Calculated properties

formula  space group  case  experiment  functional  remark  result
CoPt2NiSi2  R3m  (11-20) surface, 3.8 Å film  -  GGA-PBEsol  -  mean distance to the nearest neighbour 2.258 Å; distance between the film's outermost nuclei 2.496 Å; shortest distance between two atoms 2.191 Å
Ti2CN  R-3m, no. 166  neutral antisite nitrogen on the carbon sublattice, 28-atom cell, chemical potentials of the pure elements  -  rSCAN  doubtful: it includes the strain energy of another functional's geometry  formation energy -1.85 eV
MoSi2-type Hf2Cu  -  (001)-oriented surface, slab thickness = 11.2 Å  -  WC  doubtful: it includes the strain energy of another functional's geometry  surface energy 2.74 J/m2
InScAl2O6  P2_1/c, no. 14  (010)-oriented surface, slab thickness = 7.7 Å  -  GGA-PBEsol  -  mean distance to the nearest neighbour 1.805 Å; distance between the film's outermost nuclei 7.555 Å; shortest distance between two atoms 1.705 Å
α-GeTe  R3m  (11-20) surface, 4.2 Å film  -  HSE06@PBE  -  ionization potential 4.78 eV
CuPt  P4/mmm, no. 123  (110)-oriented surface, slab thickness = 7.8 Å  -  GGA-PBE  -  surface energy 1.68 J/m2
W2MoS3Se3  Cm, no. 8  -  -  PET-OMat-S+D3(BJ) (machine-learned potential)  -  lowest optical phonon at the zone centre (negative if imaginary) 96.84 cm⁻¹
SnZnSSe  R3m, no. 160  -  -  rev-vdW-DF2  -  lattice constant a 3.892 Å; lattice constant c 23.87 Å; density 4.694 g/cm³; mean distance to the nearest neighbour 2.505 Å; mean spacing of the layers 7.956 Å
ScGa2AlO6  Cm, no. 8  neutral oxygen vacancy defect (next to 1 Ga and 2 Sc), supercell of 30 atoms  -  GGA-PBE  -  calculated widest gap near the Fermi level 2.610 eV; calculated gap between filled and empty levels 2.610 eV
ordered Ge0.5Si0.5O2  I4_1md, no. 109  (110)-oriented surface, slab thickness = 8.6 Å  -  HSE06@PBE  -  calculated band gap 4.79 eV
ordered Ga0.5Al0.5Sb0.5As0.5  P3m1, no. 156  -  -  HSE06@PBE  -  calculated band gap 0.90 eV
CaBe2Ge2  P4/nmm, no. 129  neutral germanium vacancy defect (4-fold site), 30-atom cell, chemical potentials of the pure elements  -  optB88-vdW  doubtful: it includes the strain energy of another functional's geometry  formation energy 0.71 eV
ordered Zr0.5Ti0.5O2  P2/c, no. 13  (001)-oriented surface, slab thickness = 10.3 Å  -  vdW-DF-C09  doubtful: it includes the strain energy of another functional's geometry  surface energy 1.36 J/m2
WSiC2  P3m1, no. 156  neutral antisite silicon on the tungsten sublattice (site 2 of 3), supercell of 48 atoms  -  r²SCAN  -  density of states within about 0.4 eV of the Fermi level 0.324 states/eV per atom
KPb  P4/mmm, no. 123  -  -  DFT-LDA  -  density of states within about 0.4 eV of the Fermi level 0.727 states/eV per atom
ordered Al0.875Ga0.125Te0.25Se0.25S0.5  -  ultrathin sheet  -  GGA-PBEsol  doubtful: it includes the strain energy of another functional's geometry  energy of mixing from Al4TeSeS2 and Ga4TeSeS2 as such sheets -9.771 meV/atom
Ca2PbTiO6  I4/m, no. 87  -  -  GGA-PBEsol  -  lattice constant a 5.544 Å; lattice constant c 8.088 Å; density 5.762 g/cm³; mean distance to the nearest neighbour 2.059 Å; mean distance from Ca to its 8 nearest neighbours 2.607 Å
Bi5SbSeTe8  Cm, no. 8  ultrathin sheet, layer count 1  -  PBE+D3(BJ)  -  formation energy -0.14 eV/atom
D023 ZrAl3  I4/mmm  -  band gap = 0 eV (tetragonal, a metal, no gap)  LAK  -  calculated band gap 0.00 eV
Ag2In  R3m  (11-20) surface, 9.1 Å film  -  GGA-PBE  doubtful  density of states within about 0.2 eV of the Fermi level 0.347 states/eV per atom
Li3Al2  R-3m, no. 166  -  -  DFT-LDA  -  density of states within about 0.4 eV of the Fermi level 0.190 states/eV per atom
L10 NiCu  -  (110)-oriented surface, slab thickness = 3.5 Å  -  GGA-PBEsol  -  magnetic moment 0.28 μB/atom
ordered Cd0.5Hg0.5S0.75Se0.25  R3m, no. 160  substitutional aluminum on the mercury site (next to 3 S and 1 Se), 1 in every 8 substituted  -  PET-MAD-S 1.6 (machine-learned potential)  -  substitution energy -1.99 eV
K2PbPCl  Cmmm  (100) surface, 6.5 Å film  -  r²SCAN  -  surface energy 0.06 J/m2
wurtzite InAs  P6_3mc, no. 186  (10-10)-oriented surface, slab thickness = 11.2 Å  InAs (wurtzite, P63mc): band gap = 0.48 eV (nanostructure, 10 K, polarized photocurrent spectroscopy)  r²SCAN  -  calculated band gap 0.88 eV
GaAlO3  R32, no. 155  neutral antisite aluminum on the gallium sublattice, 40-atom cell, chemical potentials of the pure elements  -  PBE+D3  doubtful: it includes the strain energy of another functional's geometry  formation energy -3.10 eV
TaW2ReSe8  Pmm2, no. 25  substitutional chromium on the tungsten site (site 1 of 2), 1 in every 4 substituted  -  PBE+D3(BJ)  -  lattice constant a 3.324 Å; lattice constant b 12.47 Å; lattice constant c 5.711 Å; mean distance from the doped site to its 6 nearest neighbours 2.479 Å; change in volume per atom -0.440 %
PtAgCuIn  Pmmm, no. 47  substitutional zinc on the platinum site, with 25% zinc  -  vdW-DF-cx  doubtful: the k-mesh, or the interpolation on it, may be too coarse  density of states within about 0.4 eV of the Fermi level 0.326 states/eV per atom
Fe2PtPd  Pmmm, no. 47  (110)-oriented surface, slab thickness = 4.3 Å  -  GGA-PBEsol  -  magnetic moment 1.75 μB/atom
ordered In0.5Ga1.5O3  R3, no. 146  neutral gallium vacancy defect (site 2 of 3), supercell of 40 atoms  -  GGA-PBEsol  -  net spin moment of the cell 3 μB; largest spin moment on one atom 0.321 μB
HfSSe  P-6m2, no. 187  neutral sulfur vacancy defect, supercell of 24 atoms  -  GGA-PBE  -  density of states within about 0.4 eV of the Fermi level 0.149 states/eV per atom
wurtzite CdSe  P63mc  neutral H interstitial, 36-atom cell  undoped CdSe (wurtzite, P63mc): band gap = 1.73 eV (at Γ)  DFT-LDA  -  calculated widest gap near the Fermi level 0.508 eV; calculated gap between filled and empty levels 0.000 eV